Computed values

At the r²SCAN level, rock-salt CsH [Fm-3m] shows a mean atomic volume of 32.5 A^3/atom. Measurements on CsH (Fm-3m) find a volume of 32.40 Å³/atom (diffraction).